Calculated properties

- Ti2TaNbCo12 (P4/mmm): PBEsol volume 11.2 Å³/atom
- Ag2NiAu (P4/mmm): HISS+SOC volume 15.6 Å³/atom
- Ti4TaC5 (I4/m): HSE06 volume 10.2 Å³/atom
- ScIn2Ga2N5 (R3m): r2SCAN volume 13.7 Å³/atom
- C16H2Br2F10N4 (P-1): vdW-DF2 volume 12.6 Å³/atom; vs measured: volume 12.45 Å³/atom (100 K, diffraction)
- Ta8Ru3In (P4/mmm): MACE-MPA-0 (machine-learned potential) volume 17.4 Å³/atom
- HfZr2S5Te (P1): r2SCAN+D3(BJ) volume 24.5 Å³/atom
- Ti2NbAl (P4/mmm): PBEsol volume 16.4 Å³/atom
- Mn2AgAl3 (P4/mmm), -3% uniaxial strain along [001]: PBEsol volume 13.6 Å³/atom
- Rh4NiCu5 (P3m1): r2SCAN volume 12.6 Å³/atom
- TaAu3 (Pm-3m): PET-OMat-S (machine-learned potential) volume 18.2 Å³/atom
- NaAuO2 (Cmcm): PBEsol volume 15.0 Å³/atom
- cubic CaVO3 (Pm-3m): r2SCAN+rVV10 volume 10.7 Å³/atom
- TaRuCoAl9 (R3): PET-OMat-S (machine-learned potential) volume 15.1 Å³/atom
- GaCoF6 (R-3), at 10 GPa: r2SCAN volume 10.0 Å³/atom
- A15 V3Ir, -2.4% biaxial strain in the (110) plane: MACE-MPA-0 (machine-learned potential) volume 13.1 Å³/atom; vs measured: unstrained V3Ir (Pm-3n): volume 13.70 Å³/atom (diffraction)
- Sc3Ga2Al2N7 (R3m): r2SCANh+SOC volume 9.9 Å³/atom
- MgSnN2 (R-3m): B1WC volume 11.0 Å³/atom
- HfRuGe (Pnma): SevenNet-l3i5 (machine-learned potential) volume 16.7 Å³/atom
- CrHfF6 (I4/mmm), at 9 GPa: PBEsol volume 15.4 Å³/atom
- CaPbSn2O6 (Pmm2), at 6 GPa: r2SCAN volume 13.0 Å³/atom
- Ge3Bi2Te6 (R3m), at 6 GPa: rVV10 volume 28.4 Å³/atom; vs measured: Ge3Bi2Te6 (R3m) at ambient pressure: volume 28.37 Å³/atom (diffraction)
- ordered Hf0.5Zr0.5Ag4 (C2/m), +2.4% uniaxial strain along [100]: r2SCAN volume 18.2 Å³/atom
- CoPd2PtGe8 (C2): PET-OMat-S (machine-learned potential) volume 17.1 Å³/atom
- SrNiO3 (P63mc): r2SCAN volume 12.0 Å³/atom
- ordered Si1.5Ge0.5C3 (Cm), -2.4% uniaxial strain along [100]: PBEsol volume 9.7 Å³/atom
- NaCuHgSiS4 (I-4): HSE06 volume 21.7 Å³/atom
- InGa2AlP4 (P-42m): PBEsol volume 21.4 Å³/atom
- RbAgSiCl6 (P312): SevenNet-0+D3(BJ) (machine-learned potential) volume 28.5 Å³/atom
- Ni2TiO4 (Fd-3m): MACE-MPA-0 (machine-learned potential) volume 10.7 Å³/atom
- C4H6O2 (Fdd2), at 2 GPa: HSE06+D3 volume 8.2 Å³/atom
- CdZrN2 (I41/amd), +1.5% uniaxial strain along [001]: PBEsol volume 12.7 Å³/atom